DFT results

Calculations on orthorhombic BaP2O4H4 (Ccce) (+1% [001] uniaxial strain) with r2SCAN+D3(BJ) yield a calculated minimum direct band gap of 5.679 eV. Calculations on cubic Ba2NbIrO6 (Fm-3m) with HSE06 yield a mean atomic volume of 13 Å^3/atom. With r2SCAN, we obtain for Cu2O (Imma) a first-shell O bond distance (max.) of 1.870 Å. Calculations on tetragonal ZrMn2Pd9 (P4/mmm) (+1.2% [100] uniaxial strain) with PET-OMat-S (machine-learned potential) yield an E_strain of 0.658 meV/atom and a uniaxial stress (+ tensile, − compressive) of 1.153 GPa. Calculations on B1 YSe with PBEsol yield a bulk modulus B_0 of 88 GPa. Measurements on YSe (Fm-3m) find a bulk modulus of 82 GPa. Calculations on hexagonal Bi2Si3O9 (P63/m) (under uniaxial strain of +2.4% in the [1-100] direction, other dimensions fixed) with PBEsol yield a hole effective mass (harmonic mean over directions) of 2.205 mₑ, an E_strain of 2.711 meV/atom and a uniaxial stress (+ tensile, − compressive) of 2.951 GPa. Calculations on chalcopyrite ZnGeAs2 (I-42d) (biaxially strained by +3% in the (100) plane, cell otherwise fixed) with SevenNet-0 (machine-learned potential) yield an E_strain of 15.34 meV/atom and a mean biaxial stress (tension positive) of 3.269 GPa. Calculations on hexagonal ZnNi5 (P6/mmm) with r2SCAN yield an average DOS within approximately ±0.2 eV of the Fermi level of 0.975 states/eV per atom, a spin polarization around the Fermi energy of -67.04 %, a largest single-site spin moment (m_max) of 0.712 Bohr magnetons and a total energy with respect to the Cmmm structure of 247.6 meV/atom. Calculations on trigonal Mo6PtNi2 (P-3m1) with HSE06 yield an average DOS within approximately ±0.2 eV of the Fermi level of 0.750 states/eV per atom. Calculations on cubic Ca6Mg2N (Fm-3m) with r2SCAN yield a calculated band gap of 0.0 eV. Calculations on rhombohedral Mg2Hg2SSe3 (R3m) (-1.5% [1-100] uniaxial strain) with PBEsol yield an E_strain of 0.771 meV/atom and a uniaxial stress (+ tensile, − compressive) of -0.589 GPa. With MACE-MPA-0 (machine-learned potential), we obtain for tetragonal Fe4CoSn4 (I4/m) an elastic constant C44 of 18.94 GPa, a Poisson's ratio (Voigt–Reuss–Hill average) of 0.367, a longitudinal sound speed in the polycrystalline material of 3.186 km/s, a transverse wave speed c_T in a polycrystalline solid of 1.458 km/s and a θ_D from elastic constants of 186.4 K. With AM05, we obtain for orthorhombic Y2Pt2Co (Immm) (P = 15 GPa) an average DOS within approximately ±0.2 eV of the Fermi level of 0.816 states/eV per atom. Calculations on trigonal MgZn3Se4 (P3m1) with PET-OMat-S (machine-learned potential) yield a wavenumber of the lowest-lying optical phonon at the Brillouin zone centre (negative if imaginary) of 40.53 cm⁻¹. Calculations on PtSe2 (R-3m) with LDA yield a mean atomic volume of 21 Å^3/atom. In experiments on PtSe2 (P-3m1), the volume is 20.18 Å³/atom (diffraction). With r2SCAN, we obtain for tetragonal Ti5IrGa2 (I4/mmm) a mean atomic volume of 15 Å^3/atom. Calculations on rhombohedral CsInS2 (R-3m) (in the CsScS2 lattice) with r2SCAN yield a conduction-band effective mass of 0.39 mₑ. Calculations on Hf2Pd3Si4 (P-3m1) (on the lattice of Hf2Ni3Si4) with WC yield an average DOS within approximately ±0.2 eV of the Fermi level of 0.331 states/eV per atom. Calculations on tetragonal Ba6Bi3Se2 (I4/mmm) with r2SCAN yield an average DOS within approximately ±0.4 eV of the Fermi level of 0.331 states/eV per atom. Calculations on Pb2MgZnS4 (Pmm2) with PBEsol yield a mean atomic volume of 21 Å^3/atom. Calculations on SrCaTe4 (P4/nbm) (+1.6% uniaxial strain along [110], other dimensions held) with HSE06 yield a calculated minimum direct band gap of 1.733 eV, an E_strain of 2.436 meV/atom and a uniaxial stress (+ tensile, − compressive) of 1.494 GPa. Calculations on Ta2O5 (Pnma) with PBEsol yield a mean atomic volume of 14 Å^3/atom. Experimentally, Ta2O5 (Pmmm) has a volume of 12.73 Å³/atom (diffraction). Calculations on rhombohedral Ga2Al2B3As7 (R3m) (P = 10 GPa) with r2SCAN yield a cell parameter a of 3.620 Å, a unit-cell parameter c of 63.63 Å, a volumetric mass density of 5.176 g/cm3, an avg. NN distance r_NN of 2.177 Å, a minimum distance from Al to its nearest neighbors of 2.302 Å and a first-shell Al bond distance (max.) of 2.388 Å. Calculations on rhombohedral Ta4Co7Ag (R-3m) (-3% [1-100] uniaxial strain) with HSE06 yield a calculated band gap of 0.0 eV. Calculations on orthorhombic Mn2FePd6 (Fmmm) ([100]–[010] shear strain: +3%) with r2SCAN (remark: not the ground state) yield an average DOS within approximately ±0.2 eV of the Fermi level of 0.479 states/eV per atom, a spin polarization around the Fermi energy of -47.71 % and a largest single-site spin moment (m_max) of 4.005 Bohr magnetons. With N12, we obtain for monoclinic Ru3Ag2Co2 (C2/m) an average DOS within approximately ±0.2 eV of the Fermi level of 1.218 states/eV per atom, a spin polarization around the Fermi energy of -15.11 % and a largest single-site spin moment (m_max) of 1.202 Bohr magnetons. Calculations on hexagonal Mn3As (P6322) with rMS-RPBEl (remark: not the ground state; doubtful: the cells may be in different spin or electronic states, so their differences needn't come from the stated change) yield a magnetic moment per atom of 1.5 Bohr magnetons per atom. Calculations on tetragonal CdZr2Mo (P4/mmm) with revTPSS yield an average DOS within approximately ±0.2 eV of the Fermi level of 0.846 states/eV per atom. Calculations on hexagonal Ga6IrTeSe (P-62c) with r2SCAN yield an average DOS within approximately ±0.4 eV of the Fermi level of 0.328 states/eV per atom. Calculations on monoclinic SrCu2Se2 (C2/c) with PET-OMat-S (machine-learned potential) yield a wavenumber of the lowest-lying optical phonon at the Brillouin zone centre (negative if imaginary) of 38.30 cm⁻¹. With r2SCAN0, we obtain for rhombohedral BiFeO3 (R3c) a magnetic moment per atom of 0.0 Bohr magnetons per atom. Experiment gives BiFeO3 (perovskite) a saturation moment per atom of 0.01 μB (in a saturating field, 5 K, weak ferromagnetism of canted antiferromagnet, epitaxial film, SQUID magnetometry). With r2SCAN+D3(BJ), we obtain for CaCu3O4 (Cmmm) (remark: doubtful: it includes the strain energy of another functional's geometry) a ΔH_f of -1.3 eV/atom.